Calculated properties

Calculations on an Al_{Pt}^0 center in Pt2CuAl6 [Immm, orthorhombic] (36-atom cell) with DFT-r2SCAN yield an average outward relaxation of the first-neighbor shell around the defect of 0.086 Å and a maximum host-atom displacement of 0.104 Å. Calculations on Fe3B2 [Immm] with PBEsol+DMFT yield a highest long-lived on-site d-electron moment in the paramagnetic (PM) phase of 0.916 Bohr magnetons, a largest instantaneous d-electron local moment of 1.945 Bohr magnetons and a mass enhancement m*/m of 2.341. With DFT-PBEsol, we obtain for a Cu_{Ag} center in Mg2AgInSe4 [Cm, monoclinic] (1 in 4) an energy of substitution of -0.07 eV. With DFT-HSE06, we obtain for CuGaSe2 (copper gallium diselenide) [I-42m, tetragonal] an elastic constant C44 of 1.49 GPa and a ν_VRH of 0.362. With DFT-PBEsol, we obtain for NiRhAl4 [P4/mmm, tetragonal] a compression modulus of 126 GPa. Calculations on ordered ZrS1.5Te0.5 [C2/m, monoclinic] with rVV10 yield a density of states N(E) averaged over approximately EF ± 0.4 eV of 0.230 states/eV per atom. Calculations on Y3PdZn2 [P4/mmm] with MS-PBEl yield a density of states N(E) averaged over approximately EF ± 0.4 eV of 0.658 states/eV per atom. Calculations on a Cu_{Mg} center in ordered BaMg1.5Zn0.5 [R-3m, rhombohedral] (1 in 12) with DFT-r2SCAN yield a unit cell dimension a of 6.368 Å, a unit cell dimension c of 15.85 Å, a mean dopant-site bond length (CN = 6) of 3.059 Å and a volume change per atom of -1.410 %. With DFT-r2SCAN, we obtain for Pb2SnS3(010) surface [Pmmn, orthorhombic] (6.2 Å film) a computed smallest direct gap of 0.926 eV. With AM05, we obtain for a neutral H interstitial in K3BiAs6Se12 [P-3] (44-atom cell, from the pure elements) (remark: doubtful: it includes the strain energy of another functional's geometry) a formation energy of 1.23 eV. With DFT-PBEsol, we obtain for Ca3Al2Si2 [Immm, orthorhombic] a V/N of 23.8 Å3/atom. In the lab, it shows a volume of 23.85 Å³/atom (diffraction). Calculations on a Pd_{Ni} center in NiAu3 [C2/m, monoclinic] (1 in 8) with DFT-PBEsol yield a unit cell dimension a of 5.629 Å, a unit-cell parameter b of 5.629 Å, a unit cell dimension c of 8.325 Å, a mean dopant-site bond length (CN = 12) of 2.832 Å and a volume change per atom of 0.775 %. With DFT-PBEsol, we obtain for Rb7Au5O2 [Immm, orthorhombic] (remark: doubtful: this method may have relaxed the cell to another structure than the given one) a unit cell dimension a of 5.305 Å and a unit-cell parameter b of 9.867 Å. As measured, it has a = 5.671, b = 9.301, c = 16.594 Å (diffraction, on the paper's own axes). Calculations on Se substituting for Te (site 7 of 8) in NbWMo2Te8 [Pm] (1 in 32) with rVV10 yield an energy of substitution of -0.37 eV. With MACE-MPA-0 (machine-learned potential), we obtain for Co4PdAl5(110) surface [P4/mmm, tetragonal] (4.0 Å film) a γ_surf of 1.95 J/m2. Calculations on a Te_{Cd}^0 center in CdIn2SeTe3 [P1, triclinic] (35-atom cell, from the pure elements) with DFT-r2SCAN yield a formation energy of 2.44 eV. With r²SCAN+SOC, we obtain for a v_{Ga}^0 center (site 2 of 2) in ZnGa3Al12 [P4/mmm, tetragonal] (32-atom cell) a density of states N(E) averaged over approximately EF ± 0.4 eV of 0.382 states/eV per atom. Calculations on SrTaNO2 [I4cm, tetragonal] with DFT-r2SCAN yield a formation energy of -2.68 eV/atom. Calculations on Ca3Ag2(101) surface [P4/mbm, tetragonal] (11.4 Å film) with HSE12s (remark: doubtful: it includes the strain energy of another functional's geometry) yield a γ_surf of 0.67 J/m2. Calculations on a v_{Te}^0 center (next to 3 Cd and 1 Hg) in Cd3HgSe2Te2 [Pm, monoclinic] (32-atom cell, from the pure elements) with DFT-PBEsol yield a formation energy of 1.75 eV. Calculations on W substituting for Zr in YZr2Pt9 [P4/mmm] (1 in 4) with DFT-HSE06 yield a density of states N(E) averaged over approximately EF ± 0.4 eV of 0.163 states/eV per atom. With DFT (LDA), we obtain for the (11-20) face of K2SiH6 (potassium hexahydridosilicate) [P-3m1, trigonal] (10.6 Å film) (remark: doubtful: it includes the strain energy of another functional's geometry) a γ_surf of 0.48 J/m2. With r²SCAN+rVV10, we obtain for Na2PdH6(111) surface [Fm-3m, cubic] (12.5 Å film) a γ_surf of 0.29 J/m2. With MACE-MPA-0 (machine-learned potential), we obtain for RuRhTe4 [P21/c, monoclinic] a frequency of the lowest Γ-point optical mode (negative values denote imaginary frequencies) of 75.00 cm⁻¹.